Calculations on AlIrRuTi (#99) (pressure: 3 GPa) with PET-OMat-S+D3(BJ) (machine-learned potential) yield a volume of 14 Å³/atom.

Calculations on HgZn5Te6 (Cm) with r2SCAN yield a volume of 30 Å³/atom.

Calculations on PtRb₂S₂ (#71) ((001)-plane biaxial strain: +3%) with PBE yield a volume of 29 Å³/atom. When unstrained PtRb2S2 (Immm) is measured, the volume is 26.33 Å³/atom (diffraction).

With PET-MAD-S 1.6 (machine-learned potential), we obtain for GaIn₃Sb₄ (#156) ((0001)-plane biaxial strain: +1.5%) a volume of 34 Å³/atom.